Simulation summary

Compound  Symmetry  System  Functional  Mean atomic volume [A^3/atom]  measured
Ti2SnN  R-3m  -  MS-PBEl  14.7  -
Zn3SnTe4  I-42m  -  r2SCAN  32.4  -
ScZr3Ga2  P-4m2  -  MACE-MPA-0 (machine-learned potential)  20.8  -
zincblende mercury telluride  -  -3% biaxial strain in the (001) plane  r2SCAN  34.8  unstrained HgTe (F-43m): volume = 33.70 Å³/atom (diffraction)